Computed values

According to r2SCAN, LiLu3Na2S6 in #12 has a cell volume per atom of 20.9 Å3/atom.
Experiment gives GaP (F-43m) a formation enthalpy of -24 kcal/mol, or -0.52 eV/atom (298 K). At the r2SCAN level, GaP in #187 shows an E_form of 0.14 eV/atom.
When SiZr (Cmcm) is measured, the volume is 17.49 Å³/atom (diffraction). At the PBEsol level, beta-SiZr in #63 shows a cell volume per atom of 17.2 Å3/atom.
At the PBEsol level, monoclinic AgCNS (+4.5% shear strain between [010] and [100]) shows an energy difference ΔE with respect to the unstrained lattice of 1.888 meV per atom and a τ_shear of 0.770 GPa.
At the r2SCAN level, GeHfO8Sn2 in #44 shows a cell volume per atom of 11.5 Å3/atom.
At the PET-OMat-S (machine-learned potential) level, Mo2N3Ti2 in #139 shows a cell volume per atom of 10.7 Å3/atom.
According to PBEsol, LaScS3 in Cmcm (on the lattice of LaYS3) has a softest optical mode frequency at q = 0 (negative if unstable) of 69.92 cm-1.
At the r2SCAN level, Cd2Zn4S3Se3 in P3m1 (+1% biaxial strain in the (10-10) plane) shows a softest optical mode frequency at q = 0 (negative if unstable) of 27.89 cm-1.
At the GW (G0W0@r2SCAN) level, HgGa2S2Se2 in C2 (at 1 GPa) shows a computed minimum direct band gap of 2.427 eV.
According to HSE06, C4Mo3Nb5 in #8 has a density of states within about 0.4 eV of the Fermi energy of 0.320 states/eV per atom and a ΔH_mix relative to Mo2C (P-3m1) and Nb2C (P-3m1) of -25.02 meV per atom.
At the sX-LDA level, Nb2S5 in C2/c shows a computed band-gap energy of 0.00 eV.
At the SOGGA level, CrIr5 in #65 shows a density of states within about 0.2 eV of the Fermi energy of 0.770 states/eV per atom, a spin polarisation in the vicinity of the Fermi level of 19.33 % and a maximum atom-resolved spin moment of 1.136 μB.